Computed values

(010) monoclinic Ge1 N4 Si2 surface [P2<sub>1</sub>/m], 7.4 Å thick
functional: PBEsol
electron affinity: 4.89 eV

Sn3Si [P3m1], (11-20) surface, 4.4 Å film, hydrogen-capped
functional: PBE
surface energy relative to the bulk and H2 molecules: 0.335 J/m²

rhombohedral Cl2 La1 N2 Nb1 [R3m]
functional: PBE+D3(BJ)
volume: 18.8 Å³ per atom

(010) monoclinic Ag1 Bi2 Br1 S3 surface [P2<sub>1</sub>/m], 6.0 Å thick
functional: PBEsol
electron affinity: 4.67 eV

triclinic Al1 In1 P2 [P1], Pb-on-Al substitution (Pb<sub>Al</sub>) (site 4 of 4), 1 in every 8 substituted
functional: PET-OMat-S+D3(BJ) (machine-learned potential)
substitution energy: 2.18 eV

cassiterite (stannic oxide), with -0.8% equibiaxial strain applied parallel to (001)
functional: PBEsol
lattice constant a: 4.735 Å
lattice constant c: 3.235 Å
observed: unstrained SnO2 (rutile, P42/mnm): a = 4.734, c = 3.185 Å

1T-tin(IV) sulfide
functional: PET-MAD-S 1.6+D3(BJ) (machine-learned potential)
volume: 22.9 Å³ per atom

rhombohedral Ge3 N8 Si3 [R-3m], Ga-on-Si substitution (Ga<sub>Si</sub>), 1 in every 6 substituted
functional: PBEsol
substitution energy: 3.76 eV

orthorhombic Mo2 Se1 Te3 [Pmn2<sub>1</sub>], free-standing 2D crystal, 1L
functional: r²SCAN+rVV10
remark: doubtful
ionization energy: 4.96 eV

Nb [Im-3m], (110) surface, 11.5 Å film
functional: ADP (force field)
surface energy: 1.60 J/m²
observed: Nb (Im-3m): mean surface energy = 2.1 J/m² (high temperature, near melting point)

orthorhombic silicon dioxide (SiO<sub>2</sub>) [C222<sub>1</sub>]
functional: LDA
lattice constant a: 4.912 Å
lattice constant b: 8.848 Å
lattice constant c: 8.141 Å
observed: a = 5.034, b = 8.755, c = 8.212 Å (diffraction, on the paper's own axes)

rhombohedral Bi2 S1 Te2 [R-3m]
functional: PBE+D3(BJ)
volume: 30.6 Å³ per atom
observed: volume = 32.29 Å³/atom (diffraction)

rhombohedral molybdenum(IV) sulfide, free-standing 2D crystal, layer count 2
functional: HSE06@PBE
calculated smallest direct gap: 2.367 eV

PbSbAsO6 [P312]
functional: HSE06@PBE
calculated band gap: 3.10 eV

W4S7Se [P3m1], neutral S interstitial, 48-atom cell, from the pure elements
functional: r²SCAN+rVV10
remark: doubtful: it includes the strain energy of another functional's geometry
formation energy: 2.33 eV

(100) monoclinic Rh4 Ru3 surface [C2/m], 13.4 Å thick
functional: PBE
surface energy: 2.63 J/m²